| Formula | Space group | System | experiment | Functional | Remark | Result |
|---|---|---|---|---|---|---|
| InGa2BP4 | Pmm2 | Zn substituting for Ga (site 2 of 2), 25% Zn | - | PBEsol | - | calculated energy gap between occupied and unoccupied states 0.000 eV |
| HfTi2VO8 | Pm, monoclinic | - | - | PBEsol | - | lattice parameter a 6.005 Å; b-axis length 3.772 Å; unit cell dimension c 9.078 Å; calculated density 3.661 g/cm³; mean NN distance 1.835 Å; lattice parameter β (conventional cell) 91.39 deg |
| Mg6Te5Se | P31m, trigonal | - | - | MACE-MPA-0 (machine-learned potential) | - | bulk modulus B0 36 GPa |
| galena (PbS) | Fm-3m | (110) surface, 8.5 Å film | bulk PbS (NaCl type, Fm-3m): band gap 0.42 eV | HSE06 | - | calculated electronic band gap 2.1 eV |
| Fe2Mn | I4/mmm | (001) surface, 10.6 Å film | - | PBEsol | doubtful | mean NN distance 2.425 Å; film thickness measured between the outermost atomic centers 8.741 Å; shortest interatomic contact 2.424 Å |
| Ga3AlAs4 | P3m1 | (11-20) surface, 4.1 Å film | - | PBE | - | IP 5.6 eV |
| (001)-oriented rutile VO2 surface | P4_2/mnm, tetragonal | slab thickness = 4.3 Å | VO2 (P21/c): work function 4.81 eV | PBE | - | work function Φ 4.9 eV |
| (110)-oriented zinc-blende GaSb surface | - | slab thickness = 6.5 Å | work function 4.55 eV (single crystal, (110) face, p-type) | PBE | - | work function Φ 4.4 eV |
| ordered Sc0.5Al0.5N | R-3m, rhombohedral | - | - | PBEsol | - | atomic volume 10 Å^3/atom |
| CdI2-type MgBr2 | P-3m1, trigonal | substitutional Se impurity at the Br site, -0.5% (0001) epitaxial strain, dopant fraction 1/18 | undoped MgBr2 (P-3m1): band gap 8.2 eV | HSE06 | - | calculated maximum gap around the Fermi energy 3.420 eV; calculated energy gap between occupied and unoccupied states 1.666 eV; total magnetization of the cell 1 Bohr magnetons; largest local magnetic moment (spin contribution) 0.500 Bohr magnetons |
| ordered Sb2Se1.5Te1.5 | C2/m, monoclinic | - | - | rev-vdW-DF2 | - | average interlayer spacing 9.823 Å |
| (110)-oriented Ta2O5 surface | Cmmm, orthorhombic | slab thickness = 3.7 Å | - | LDA | - | mean NN distance 1.881 Å; film thickness measured between the outermost atomic centers 2.325 Å; shortest interatomic contact 1.817 Å |
| (010)-oriented NbW2MoSi8 surface | Cmmm, orthorhombic | slab thickness = 11.9 Å | - | PBEsol | - | density of states N(E) averaged over approximately EF ± 0.2 eV 0.452 states/eV per atom |
| Hf3S4Se2 | - | substitutional Br impurity at the S site (site 3 of 4) in a sheet, sublattice concentration 1/12 | - | PBE | - | lattice parameter a 3.685 Å; b-axis length 19.15 Å; thickness d from the bottommost to the topmost atom 3.301 Å; avg. dopant–NN distance (3 neighbors) 2.843 Å; relative change in area per atom -0.140 % |
| AlIn5N6 | P31m | (10-10) surface, 15.8 Å film | - | HSE06@PBE | - | calculated smallest direct gap 1.233 eV |
| (100)-oriented Ba2Ni5Ge4 surface | C2/m, monoclinic | slab thickness = 10.8 Å | - | r2SCAN | - | calculated electronic band gap 0.0 eV |
| (100)-oriented TiVO4 surface | I-4m2, tetragonal | slab thickness = 7.5 Å | - | r2SCAN | - | largest local magnetic moment (spin contribution) 0.839 Bohr magnetons |
| GaAlAsSb | P3m1 | (11-20) surface, 6.3 Å film | - | r2SCAN | - | IP 5.3 eV |
| NaPF6 | R-3, rhombohedral | - | - | HSEsol | - | calculated maximum gap around the Fermi energy 9.764 eV; calculated energy gap between occupied and unoccupied states 9.764 eV |
| RbCu4S3 | P4/mmm, tetragonal | - | a = 3.92, c = 9.41 Å | PBE | - | lattice parameter a 3.941 Å; unit cell dimension c 9.541 Å |
| CaCuP | P6_3/mmc, hexagonal | neutral P interstitial, periodic cell with 24 atoms | - | PBEsol | - | density of states N(E) averaged over approximately EF ± 0.4 eV 0.271 states/eV per atom |
| NiO | Fm-3m | (110) surface, 4.3 Å film | bulk NiO (NaCl type, Fm-3m): band gap 4.0 eV (approximate experimental value) | LDA | doubtful | calculated electronic band gap 0.0 eV |
| Pd3PtHg2Te6 | C2/m | - | - | PET-OMat-S (machine-learned potential) | - | atomic volume 26 Å^3/atom |
| (0001)-oriented hexagonal Gd2O3 surface | - | slab thickness = 5.8 Å | - | r2SCAN | - | largest local magnetic moment (spin contribution) 6.752 Bohr magnetons |
| Ag11CuSn4 | Fmm2, orthorhombic | substitutional As impurity at the Sn site (site 1 of 2), sublattice concentration 1/8 | - | PBE | - | substitutional energy 0.4 eV |
| 3C-SiC | F-43m, cubic | neutral Li interstitial, 32-atom host supercell, Si-rich regime | - | PBE | doubtful: it includes the strain energy of another functional's geometry | formation energy E_f 2.4 eV |
| GeS | R3m, rhombohedral | 2D slab, 2-layer | GeS (orthorhombic (GeS-type, Pnma)): ionisation energy 5.7 eV (photoemission) | rev-vdW-DF2 | doubtful | IP 6.5 eV |
| (100)-oriented ordered Sn0.5Ge0.5O2 surface | Cmmm, orthorhombic | slab thickness = 9.7 Å | - | HSE06 | - | IP 8.9 eV |
| CdZn2S3 | I-4m2 | neutral S vacancy (next to 4 Zn), 30-atom cell, from the pure elements | - | r2SCAN+rVV10 | doubtful: it includes the strain energy of another functional's geometry | formation energy E_f 4.4 eV |
| RbCsPtI6 | F-43m, cubic | substitutional Ca impurity at the Rb site, sublattice concentration 1/4 | - | rev-vdW-DF2 | doubtful | substitutional energy -0.5 eV |
| (100)-oriented ordered Sc0.6Ga0.4N surface | C2/m, monoclinic | slab thickness = 13.9 Å | - | SevenNet-0 (machine-learned potential) | - | specific surface energy 1.3 J/m2 |
| LiPd2Tl | I4/mmm, tetragonal | substitutional Cd impurity at the Tl site, sublattice concentration 1/8 | - | PBE | - | density of states N(E) averaged over approximately EF ± 0.4 eV 0.275 states/eV per atom |